Calculated properties

HSE06+D3(BJ) predicts that triclinic C₁₂H₁₀Cl₂ZnN₂O₄ (P1̄, No. 2) (remark: doubtful) has a hole mass (harmonic mean over directions) of 1.431 m_e.
rev-vdW-DF2 predicts that CdCN2 (R-3m) has a density of 4.727 g/cm³, a mean distance to the nearest neighbour of 1.523 Å, a lattice constant a of 3.562 Å, a lattice constant c of 14.62 Å and a mean distance from the Cd site to its 2 nearest neighbours of 2.381 Å. Experimentally, it has a = 3.532, c = 14.555 Å (diffraction).
r2SCAN predicts that tetragonal Cs₂NaInClF₅ (I4mm, No. 107) (remark: doubtful) has a hole mass (harmonic mean over directions) of 1.243 m_e.
r2SCAN predicts that tetragonal Sc₂CoGa (P4/mmm, No. 123) has a magnetic moment of 0.2 μB per atom.
r2SCAN predicts that hexagonal YTiZr₆ (P6̄m2, No. 187) has a density of 6.025 g/cm³, a mean distance to the nearest neighbour of 3.170 Å, a lattice constant a of 6.519 Å, a lattice constant c of 5.123 Å and a mean distance from the Y site to its 12 nearest neighbours of 3.233 Å.
PBEsol predicts that tetragonal Sr₃Hf₂S₇ (I4/mmm, No. 139) (cell parameters taken from Ba₃Hf₂S₇) has a hole mass (harmonic mean over directions) of 0.742 m_e.
MACE-MPA-0 (machine-learned potential) gives tetragonal Mn₂Pt₃Ni₅ (P4/mmm, No. 123) a bulk modulus of 186 GPa.
PET-OMAD-S (machine-learned potential) predicts that tetragonal La₄ZrN₅ (I4/m, No. 87) has a lowest optical phonon at the zone centre (negative if imaginary) of -210.9 cm⁻¹.